Simulation summary

1. orthorhombic Pr3CuSi3 (Imm2, #44): DFT-PBEsol ΔE_f -0.7 eV/atom
2. rhombohedral Mg2RuZn3(01-12) surface (R-3m, #166): DFT-r2SCAN specific surface energy 1.5 J/m²
3. hexagonal ScBC (P6_3/mmc, #194): DFT-r2SCAN shear modulus 225 GPa, elastic modulus 510 GPa
4. Pd2ZrIn (Fm-3m): DFT-PBEsol D_calc 9.98 g/cm3, energy relative to competing phases -21 meV/atom, total DOS at the Fermi energy 0.69 per eV per atom
5. AgMg2AlTe4 (I-42m): DFT-r2SCAN ΔE_f -0.7 eV/atom
6. tetragonal Hf2NbIn(001) surface (P4/mmm, #123): DFT-r2SCAN (remark: on the Hf side of (001), next to Hf) r2SCAN H2O* dissociation barrier 0.14 eV
7. monoclinic CuMgInTe3 (Cm, #8): DFT-HSE06 calculated band gap 1.4 eV
8. tetragonal Ag3SbO4 (P4_122, #91): DD-r2SCANH with spin-orbit coupling bandgap difference (lowest direct − fundamental, DD-r2SCANH) 0.39 eV
9. tetragonal MnCu12Ga3 (P4/mmm, #123): DFT-r2SCAN total magnetic moment per atom 0.0 Bohr magnetons per atom
10. monoclinic gallium monotelluride, start: r²SCAN: G₀W₀@r2SCAN min. E_g^dir (G0W0, r2SCAN start) 1.95 eV, lowest direct bandgap relative to the fundamental bandgap (one-shot GW from r2SCAN) 0.02 eV [expt.: band gap = 1.65 eV (micro-photoluminescence)]
11. NdPt (Cmcm): DFT-r2SCAN B_0 100 GPa
12. Mg7Sc16SbO32 (P-43m), (100) surface: DFT-r2SCAN specific surface energy 0.9 J/m²
13. Dy2CdS4 (Fd-3m), (310) surface: DFT-r2SCAN specific surface energy 0.8 J/m²
14. tetragonal Ru4AlSi3 (I4/mmm, #139): DFT-r2SCAN ΔE_f -0.7 eV/atom
15. Ca6MnN5 (P63/mcm): DFT-r2SCAN V/N 17 Å³/atom
16. tetragonal cobalt(IV) oxide (P4_2/mnm, #136): DFT-r2SCAN largest local moment 0.55 μB, volume magnetization μ_0M 0.46 T, abs((N_↑ − N_↓)/(N_↑ + N_↓)) at E_F 98 %, energy of the lowest non-ferromagnetic order relative to the ferromagnetic state 66 meV per magnetic atom